DFT results

[r2SCAN meta-GGA] tetradymite Bi2Te2S, under +2.4% shear between [11-20] and [0001]: computed energy gap = 0.58 eV [observed: unstrained Bi2Te2S (R-3m): band gap = 0.22 eV (polycrystal, from the Seebeck coefficient against temperature)]
[SOGGA11-X] CdAlGaSe3Te [#1], ε_biax = +3% in the (100) plane, all other strains zero: computed energy gap = 3.95 eV
[HSEsol] PbP2O6 [#12]: computed energy gap = 5.56 eV
[r2SCAN meta-GGA] VRuPtAu [#47], (100) in-plane biaxial strain of -3% (remark: doubtful): computed energy gap = 0.00 eV
[r2SCANh] Cs2PdF6 [P-3m1], at 5 GPa: computed energy gap = 3.81 eV
[evGW@r2SCAN] KAlSe2 [#140]: computed energy gap = 5.02 eV
[r2SCAN meta-GGA] VNb4 [#12]: computed energy gap = 0.00 eV
[PBEsol+D3(BJ)] AlIn2As3 [#182]: computed energy gap = 0.00 eV
[WC] Sr6AlFeO2 [#225]: computed energy gap = 0.00 eV
[r2SCAN+D3(BJ)] Ga4CO4 [I-4], +1.5% uniaxial strain along [110]: computed energy gap = 2.54 eV
[evGW@r2SCAN] KLaSe2 [P-3m1]: computed energy gap = 4.12 eV
[HSE06 hybrid DFT] VRh3 [#221], uniaxial strain ε = +2.4% along [001]: computed energy gap = 0.00 eV